Calculated properties

- YAg [Pm-3m]: BLYP atomic volume 24.8 Å³/atom [lab value: volume = 23.70 Å³/atom (diffraction)]
- ordered AlAs0.5P0.5 [No. 115], 2 + 2 superlattice: PW91 atomic volume 22.1 Å³/atom